First-principles data

Q: What does r2SCAN+D3(BJ) give for Ti2ZrSe6 (space group C2/m, #12) (-1% biaxial strain in the (001) plane)?
A: The lattice constant a is 16.06 Å, the lattice constant b is 3.595 Å, the lattice constant c is 7.646 Å, the density is 5.174 g/cm³, the mean distance to the nearest neighbour is 2.564 Å and the shortest distance from Se to its first shell of neighbours is 2.531 Å.

Task: estimate the rev-vdW-DF2 result for GaAs5 (space group Cc, #9).
Answer: lattice constant a 9.674 Å, lattice constant b 11.28 Å, lattice constant c 5.788 Å, density 5.200 g/cm³, mean distance to the nearest neighbour 2.487 Å and β of the conventional cell 116.0 °

Q: What does r²SCAN give for Bi2SrO6 (space group P-31m, #162)?
A: The lattice constant a is 5.586 Å, the lattice constant c is 5.368 Å, the density is 6.888 g/cm³, the mean distance to the nearest neighbour is 2.168 Å, the shortest distance from O to its first shell of neighbours is 2.118 Å and the longest distance from O to its first shell of neighbours is 2.118 Å.
Experiment gives Bi2SrO6 (P-31m) a = 5.541, c = 5.34 Å (diffraction).

Q: What does r²SCAN give for Ti3NbC2N2 (space group R3m) (-1.5% uniaxial strain along [11-20])?
A: The lattice constant a is 3.055 Å, the lattice constant c is 30.09 Å, the density is 5.965 g/cm³, the mean distance to the nearest neighbour is 2.131 Å, the shortest distance from Nb to its first shell of neighbours is 2.176 Å and the longest distance from Nb to its first shell of neighbours is 2.233 Å.